alpha-vanadium pentoxide [Pmmn, #59], (001) in-plane biaxial strain of +1%, no out-of-plane cell relaxation | PBE0 | calculated min. direct gap: 4.487 eV; vs experimental value: unstrained V2O5 (Pmmn): smallest direct gap 2.3 eV (powder, diffuse reflectance)
RbCdP [P6<sub>3</sub>/mmc, #194] | DFT-PBEsol | C<sub>33</sub>: 37.53 GPa | C<sub>44</sub>: 13.93 GPa | ν<sub>VRH</sub>: 0.235 | speed of sound (longitudinal, polycrystalline): 3.736 km s⁻¹ | shear sound speed (polycrystalline): 2.198 km s⁻¹ | Debye temperature from elastic constants: 235.4 K
FeNi<sub>2</sub>Ag [R-3m, #166] | DFT (LDA) | magnetic moment: 0.93 μB per atom
Cs<sub>3</sub>Ag<sub>3</sub>P<sub>2</sub> [R-3m, #166] | PBEsol+D3 | mean atomic volume: 29.1 Å³/atom
Hf<sub>2</sub>Mn<sub>3</sub>Fe [R-3m, #166] | DFT-PBEsol | frequency of the lowest Γ-point optical mode (negative values denote imaginary frequencies): 139.8 cm^-1
BeCN2 [I-4m2], +1.5% biaxial strain in the (001) plane | DFT-HSE06 | calculated min. direct gap: 5.620 eV
Sn<sub>3</sub>As<sub>2</sub>SeS<sub>5</sub> [P1, #1], -0.5% isotropic strain within the (010) plane | DFT-PBEsol | mean atomic volume: 24.9 Å³/atom
Ni2HfAs2 [P-3m1] | DFT-PBEsol | frequency of the lowest Γ-point optical mode (negative values denote imaginary frequencies): 87.97 cm^-1